Computed values

Compound; Space group; Case; Method; Result; observed
InSiTe3; -; substitutional Ga on the Si site in a sheet, 1 in 6; DFT-r2SCAN; "lattice constant a 7.105 Å; height between the outermost atoms 3.855 Å; mean distance from the doped site to its 4 nearest neighbours 2.537 Å; change in area per atom -0.371 %"; -
Ru4Rh5; I4/mmm; Ni substituting for Rh (next to 8 Rh and 4 Ru), 1 in 15; DFT-r2SCAN; "lattice constant a 8.032 Å; lattice constant c 3.779 Å; mean distance from the doped site to its 12 nearest neighbours 2.696 Å; change in volume per atom -0.644 %"; -
Mg3Si2; P4/mbm; -; DFT-r2SCAN; "lattice constant a 6.870 Å; lattice constant c 4.038 Å"; -
BFeNi; Pnma, no. 62; substitutional Ga on the B site, 12.5% Ga; DFT-PBEsol; "lattice constant a 5.472 Å; lattice constant b 3.141 Å; lattice constant c 6.422 Å; mean distance from the doped site to its 9 nearest neighbours 2.349 Å; change in volume per atom 4.743 %"; -
KSe; P-62m, no. 189; substitutional Ca on the K site (site 1 of 2), 1 in 18; DFT-r2SCAN; "lattice constant a 8.857 Å; lattice constant c 5.963 Å; mean distance from the doped site to its 6 nearest neighbours 2.990 Å; change in volume per atom -2.654 %"; -
YMn2Si2; I4/mmm; Ga substituting for Si, 5.56% Ga; DFT-PBEsol; "lattice constant a 3.848 Å; lattice constant c 10.27 Å; mean distance from the doped site to its 5 nearest neighbours 2.423 Å; change in volume per atom 0.597 %"; -
HfTaV; P3m1, no. 156; -; DFT-PBEsol; "lattice constant a 4.528 Å; lattice constant c 2.932 Å; density 13.09 g/cm³; mean distance to the nearest neighbour 2.738 Å; mean distance from V to its 11 nearest neighbours 2.918 Å"; -
Ca2Ni; Pnma; -; DFT-r2SCAN; "lattice constant a 5.992 Å; lattice constant b 3.989 Å; lattice constant c 14.57 Å; density 2.649 g/cm³; mean distance to the nearest neighbour 2.708 Å; shortest distance between two atoms 2.327 Å"; -
HfTi2Ga2; P4/mbm; -; DFT-r2SCAN; "lattice constant a 7.252 Å; lattice constant c 3.248 Å; density 8.043 g/cm³; mean distance to the nearest neighbour 2.634 Å; shortest distance between two atoms 2.526 Å"; -
AlNbRu2; Fm-3m, no. 225; substitutional Mg on the Al site, 1 in 8; DFT-r2SCAN; "lattice constant a 6.163 Å; mean distance from the doped site to its 8 nearest neighbours 2.696 Å; change in volume per atom 0.458 %"; -
AgAlSe4Zn2; I-42m, no. 121; -; DFT-r2SCAN; "lattice constant a 5.814 Å; lattice constant c 11.20 Å"; -
HgSe4Zn3; P3m1, no. 156; substitutional Ga on the Hg site, 1 in 4; DFT-r2SCAN; "lattice constant a 4.062 Å; lattice constant c 13.57 Å; mean distance from the doped site to its 4 nearest neighbours 2.494 Å; change in volume per atom -0.341 %"; -
BrCs2I3Sn; Immm, no. 71; -; DFT-r2SCAN; "lattice constant a 5.837 Å; lattice constant b 6.161 Å; lattice constant c 19.42 Å"; -
α-AgGaO2; R-3m; Hg substituting for Ag, 25% Hg; DFT-r2SCAN; "lattice constant a 2.990 Å; lattice constant c 19.02 Å; mean distance from the doped site to its 2 nearest neighbours 2.237 Å; change in volume per atom 2.528 %"; -
RbUCuS3; Cmcm; -; DFT-PBEsol; "lattice constant a 3.893 Å; lattice constant b 14.49 Å; lattice constant c 10.11 Å"; a = 3.989 Å (single crystal, 153 K, single-crystal X-ray diffraction, on the paper's own axes)
La2P2PdPt; P-6m2, no. 187; -; DFT-r2SCAN; "lattice constant a 4.248 Å; lattice constant c 8.128 Å"; -